First-principles data

ordered Hf₀.₆Zr₀.₄O₂ (R3̄m, no. 166) was studied in WC, where its calculated bandgap energy equals 3.46 eV. Within LDA, nickel dioxide (NiO₂) (I4/m, no. 87) is found to have a volume per atom of 10.0 Å³ per atom. Within LDA, ordered Sc₀.₅In₀.₅N (P4/mmm, no. 123) (+1% uniaxial strain along [110], other dimensions held) (remark: doubtful) is found to have a hole effective mass m_h* harmonically averaged over directions of 0.565 m0. Within vdW-DF-C09, ordered CdS₀.₇₅Te₀.₂₅ (P3m1, no. 156) (-3.6% biaxial strain in the (0001) plane, other dimensions held) is found to have an energy difference ΔE with respect to the unstrained lattice of 29.58 meV per atom and a mean in-plane stress (negative in compression) of -5.207 GPa. ZrTiMo2Si8 (Pm) was studied in PET-OMAD-S (machine-learned potential), where its K_0 equals 147 GPa. perovskite potassium zinc fluoride (-0.75% uniaxial strain along [001]) was studied in HSE06@PBE, where its calculated bandgap energy equals 6.30 eV. Within PET-OMat-S (machine-learned potential), Ag3 Cu2 In2 Ni1 (Amm2, no. 38) (remark: without LO-TO splitting) is found to have a highest phonon wavenumber at q = 0 (without LO–TO splitting) of 189 cm^-1. As measured, SnO2 (P42/mnm) has a volume of 11.91 Å³/atom (diffraction). tin dioxide (SnO₂) (Fd3̄m, no. 227) was studied in PET-MAD-S 1.6 (machine-learned potential), where its volume per atom equals 28.4 Å³ per atom. Al1 F6 Li1 Mn1 (P321, no. 150) was studied in PBE+U, where its calculated lowest unoccupied minus highest occupied band energy on the Brillouin-zone sampling grid (can exceed the band gap, 0 if smaller than 0.1 eV) equals 4.84 eV. Within PBEsol, Ba2ZrTiO6 (Amm2) (+1.5% biaxial strain in the (001) plane) is found to have a volume per atom of 14.1 Å³ per atom. When unstrained CdF2 (cubic fluorite, Fm-3m) is measured, the band gap is 8.0 eV. cadmium fluoride (CdF₂) (P4₂/mnm, no. 136) (-1.2% biaxial strain in the (001) plane) was studied in PBE0@PBE, where its calculated bandgap energy equals 5.66 eV. WMoS2Se2 (Pm) was studied in LDA (remark: doubtful: it includes the strain energy of another functional's geometry), where its E_f equals -0.85 eV per atom.